When monoclinic SnWO5 (C2) (+3% uniaxial strain along [010]) is calculated with GW (G0W0 from HSE06) (remark: doubtful: the k-points may have missed a band edge, or a crossing of bands), the computed bandgap energy is 4.46 eV. We ran OFR2 on orthorhombic Pd3Ag2Bi (Cmmm) (on the lattice of Pd3Ag2Sn) and found that its DOS within ~0.2 eV of EF is 0.423 states/eV per atom. We ran DFT (PBEsol) on Ag4ZrTe4 (I-42m) (remark: doubtful) and found that its CBM effective mass is 0.51 m_e. We ran PBEsol+D3(BJ) on rhombohedral UCdO4 (R-3m) (+4.5% biaxial strain in the (0001) plane) and found that its static dielectric constant is 24.6. When MgB2GeN4 (I-42m) is calculated with mBJ, the hole effective mass mh* harmonically averaged over directions is 0.818 m_e. When orthorhombic NbNi2Al8 (Immm) (+1.5% biaxial strain in the (100) plane) is calculated with DFT (PBEsol), the cell volume per atom is 15.0 Å³/atom. When chalcopyrite AuInSe2 is calculated with HSE06 hybrid DFT, the E_f is -0.40 eV atom⁻¹. We ran optB88-vdW on hexagonal Ta6Sn2As (P-62m) and found that its DOS within ~0.2 eV of EF is 0.833 states/eV per atom. We ran SevenNet-0 (machine-learned potential) on hexagonal triuranium octoxide and found that its lowest optical-branch frequency at the BZ center (negative for an imaginary mode) is 68.25 cm^-1. When Zr6C3N (C2) is calculated with DFT (PBEsol), the cell volume per atom is 15.1 Å³/atom. When Ba2Ca2SbBiS (I4mm) is calculated with DFT (PBEsol), the computed min. direct gap is 0.439 eV. We ran r2SCAN meta-GGA on cubic calcium hydride (CaH2) (Fm-3m) (+1% biaxial strain in the (001) plane) and found that its cell volume per atom is 13.5 Å³/atom. Experiment gives unstrained CaH2 (Pnma) a volume of 12.25 Å³/atom (150 K, diffraction). We ran SevenNet-l3i5 (machine-learned potential) on orthorhombic Au2Ag2Ga (Cmcm) and found that its cell volume per atom is 18.6 Å³/atom. We ran HSE06 hybrid DFT on Mo2Ru5 (R-3m) and found that its computed bandgap energy is 0.00 eV. We ran SevenNet-0 (machine-learned potential) on hexagonal W4AuGeC2 (P-6m2) and found that its cell volume per atom is 13.4 Å³/atom. When orthorhombic dicopper tin trisulfide (Cu2SnS3) (Immm) is calculated with DFT (PBEsol), the cell volume per atom is 16.4 Å³/atom. In the lab, Cu2SnS3 (Cc) shows a volume of 20.11 Å³/atom (diffraction). When orthorhombic WSnO4 (Pnna) (+4.5% shear strain between [001] and [100]) is calculated with r2SCAN+rVV10, the CBM effective mass is 1.03 m_e. We ran TASK on Pb2Y2ZnW2O12 (R-3) (+1% biaxial strain in the (0001) plane) and found that its computed min. direct gap is 3.427 eV. When hexagonal MgCdZnS3 (P63mc) is calculated with HSE06 hybrid DFT, the D_calc is 3.644 g/cc, the mean distance to the closest neighbouring atom is 2.416 Å, the a is 4.000 Å, the lattice constant c is 19.62 Å and the avg. NN distance at the S site (4 neighbors) is 2.452 Å. When Ba3CaS4 (Pm-3m) is calculated with HSE06 hybrid DFT, the energy relative to the ordered P4/mmm structure is 15.89 meV per atom. When Ta3NbW2Ag2 (Pmm2) (at 3 GPa) is calculated with DFT-LDA, the computed bandgap energy is 0.00 eV. We ran DFT (PBEsol) on Ba3Cu2P4 (C2/m) and found that its compression modulus is 68 GPa. We ran DFT-LDA on cubic Nb3Cu (Pm-3n) and found that its DOS within ~0.2 eV of EF is 1.342 states/eV per atom. We ran DFT (PBEsol) on tetragonal CsRbLi2Te2 (P4mm) (remark: without LO-TO splitting) and found that its top zone-centre optical mode is 314 cm^-1. We ran HSE06 hybrid DFT on trigonal HfZr3Sb2As2 (P3m1) and found that its lowest optical-branch frequency at the BZ center (negative for an imaginary mode) is 84.49 cm^-1. We ran PET-OMAD-S (machine-learned potential) on Al5SeS4 (Immm) and found that its E_f is -0.57 eV atom⁻¹. When tetragonal Sr4In2C (I41/amd) is calculated with r2SCAN meta-GGA, the E_f is -0.15 eV atom⁻¹. We ran WC on orthorhombic ScZn2Ga (Cmcm) and found that its DOS within ~0.2 eV of EF is 0.340 states/eV per atom. We ran PET-MAD-S 1.6 (machine-learned potential) on Li2MgTiS4 (I-4) and found that its G_Hill is 13.07 GPa, its E_VRH is 35.32 GPa, its elastic stiffness constant C11 is 50.29 GPa, its elastic stiffness constant C12 is 31.66 GPa, its elastic stiffness constant C13 is 35.68 GPa and its elastic stiffness constant C33 is 50.91 GPa. We ran r2SCAN meta-GGA on Ag2HfWO6 (Fm-3m) and found that its E_f is -2.12 eV atom⁻¹. When monoclinic Ca4Sn2S3O5 (Pm) (+1% biaxial strain in the (001) plane, other dimensions held) is calculated with WC (remark: doubtful), the hole effective mass mh* harmonically averaged over directions is 0.767 m_e. We ran PET-OMat-S (machine-learned potential) on Pd6AuIn2 (C2/m) (remark: without LO-TO splitting) and found that its top zone-centre optical mode is 174 cm^-1.